Computed values

[PBE+D3(BJ)] trigonal TiSSe (space group No. 156), Sb-for-Se substitution (Sb_{Se}) (site 2 of 3), dopant: Sb, 16.7%: D(E) averaged from about 0.4 eV below to about 0.4 eV above E_F = 0.334 states/eV per atom
[SevenNet-l3i5 (machine-learned potential)] hexagonal Zr₃CuAu₃Pb₂ (space group No. 189) (remark: doubtful: it relaxed to a cell whose proportions differ from the given one's by over 8%): mixing enthalpy with respect to P6̄2m Zr₃Cu₄Pb₂ and P6̄2m Zr₃Au₄Pb₂ = -23.93 meV atom⁻¹
[DFT (r2SCAN)] hexagonal Pd₆SiGe₂ (space group No. 174): D(E) averaged from about 0.4 eV below to about 0.4 eV above E_F = 0.206 states/eV per atom
[DFT (r2SCAN)] IrCu2Al3 (space group Cmmm), (010) surface, 12.5 Å film: D(E) averaged from about 0.2 eV below to about 0.2 eV above E_F = 0.272 states/eV per atom
[SevenNet-0 (machine-learned potential)] B2 CoAl, (110) surface, slab thickness = 10.0 Å: specific surface energy = 2.02 J m-2
[DFT (r2SCAN)] tetragonal YBa₂Cu₃O₆, (101) surface, slab thickness = 3.7 Å: work function Φ = 3.73 eV
[DFT (PBE)] rhombohedral GaAlSb₂ (space group No. 160), (112̄0) surface, slab thickness = 8.6 Å: EA = 3.87 eV
[hybrid DFT (HSE06)] monoclinic Mg₂GeSiN₄ (space group No. 4), Al-for-Si substitution (Al_{Si}), 1 of 4 replaced: theoretical widest gap in the density of states around E_F = 4.209 eV, theoretical highest occupied to lowest unoccupied eigenvalue gap = 0.000 eV, M_tot per cell = 0.998 μ_B, highest spin moment of any atom = 0.275 μ_B
[DFT (PBE)] tetragonal NiFe (space group No. 99): net magnetic moment μ = 1.59 Bohr magnetons per atom [experiment: Fe0.5Ni0.5 (alloy, Fm-3m): saturation moment per atom 1.69 μB (experimental value quoted from Swartzendruber et al.)]
[PBE+D3(BJ)] trigonal Ga₄Se₃S (space group No. 156), As-for-Se substitution (As_{Se}) (site 2 of 3), 1 of 12 replaced (remark: doubtful): ΔE_sub = 1.56 eV
[DFT (PBE)] trigonal Pt₂Ni (space group No. 164), (0001) surface, slab thickness = 19.4 Å: theoretical bandgap energy = 0.00 eV
[DFT (LDA)] β-Sn (space group No. 141), (110) surface, slab thickness = 12.4 Å (remark: doubtful: it includes the strain energy of another functional's geometry): specific surface energy = 0.74 J m-2 [experiment: Sn (I41/amd): mean surface energy 0.685 J/m² (at the melting point)]